DFT results

PBEsol predicts that MnNiZn4Cd2 (P4/mmm) has a volume of 14.5 Å³ per atom.
PBEsol gives YScGa2O6 (P-3) a hole mass (harmonic mean over directions) of 1.703 m_e and an energy of mixing from YGaO3 and ScGaO3 in the P63cm structure of -0.743 meV/atom.
HISS gives the (010) surface of Ti2CoNiSi2 (Pmc21) (6.9 Å film) a work function of 3.83 eV.
LDA+U gives Ta2VO6(11-20) (P-31m) (7.7 Å film) a calculated band gap of 0.00 eV.
r²SCAN+SOC gives Bi substituting for Ti in δ′-Ti2N (I41/amd) (1 in 20) (remark: doubtful: it includes the strain energy of another functional's geometry) a substitution energy of 5.47 eV.
PBEsol predicts that Ba2AuSb (P4/mmm) has an elastic constant C33 of 58.95 GPa, an elastic constant C44 of 19.70 GPa and a Poisson's ratio (Hill average) of 0.278.
PBEsol gives GeSiC3 (Imm2) a formation energy of 0.47 eV per atom.
LDA predicts that neutral interstitial O in NiCu5In2 (P4/mmm) (32-atom cell, from the pure elements) (remark: doubtful: it includes the strain energy of another functional's geometry) has a formation energy of -1.59 eV.
HISS predicts that Mg5CuO6 (C2/m) has a calculated gap between filled and empty levels of 4.529 eV and a largest spin moment on one atom of 0.792 μB.
HSE06 predicts that Ga5N2P3(100) (Imm2) (3.6 Å film) has an electron affinity of 3.28 eV.
MACE-MPA-0+D3(BJ) (machine-learned potential) gives In3Si3PTe8 (P1) (close pair) an interaction energy of the pair (negative for attraction) of 0.053 eV.
mBEEF gives neutral antisite Sb on the In sublattice (site 3 of 5) in In5GaP4Sb2 (P3m1) (36-atom cell, from the pure elements) (remark: doubtful: it includes the strain energy of another functional's geometry) a formation energy of 1.62 eV.
r2SCAN gives Ti4Nb4Mo4CoCu3 (P-43m) a net magnetic moment of 0.09 μB per atom.
PBEsol gives Mg6AuZn (C2/m) a density of states within about 0.4 eV of the Fermi level of 0.355 states/eV per atom.
HSE06 predicts that Ga2GeTe (I-42d) has a volume of 26.8 Å³ per atom.
PET-OMat-S (machine-learned potential) predicts that a neutral Ta vacancy in Ta2NbB6 (P-31m) (27-atom cell, from the pure elements) has a formation energy of 1.51 eV.
PET-OMAD-S (machine-learned potential) predicts that a neutral C vacancy in TiMoCN (P3) (36-atom cell, from the pure elements) has a formation energy of -0.33 eV.
MACE-MPA-0+D3(BJ) (machine-learned potential) predicts that a neutral Al vacancy (next to 4 P) in Al5NP4 (I-4) (30-atom cell, from the pure elements) has a formation energy of 3.88 eV.
HSE06 gives Ga substituting for In (site 4 of 4) in In4Au3SnBi (P3m1) (1 in 16) a density of states within about 0.4 eV of the Fermi level of 0.311 states/eV per atom.
PBEsol predicts that MnCoGe(10-10) (P-62m) (10.5 Å film) has a mean distance to the nearest neighbour of 2.366 Å, a distance between the film's outermost nuclei of 9.167 Å and a shortest distance between two atoms of 2.288 Å.
PBEsol predicts that Hf6AgSb2(10-10) (P-62m) (13.3 Å film) has a calculated band gap of 0.00 eV.
Measurements on SiP (Cmc21) find a band gap of 1.71 eV. HSE06+D3(BJ) predicts that SiP (P-3m1) has a calculated widest gap near the Fermi level of 0.995 eV and a calculated gap between filled and empty levels of 0.995 eV.
HSE06 predicts that MgHgZnTe3(010) (Cm) (4.5 Å film) has a calculated band gap of 2.82 eV.
r2SCAN predicts that Zr2Cu3Ga (Fmmm) has a density of 7.766 g/cm³ and a mean distance to the nearest neighbour of 2.606 Å.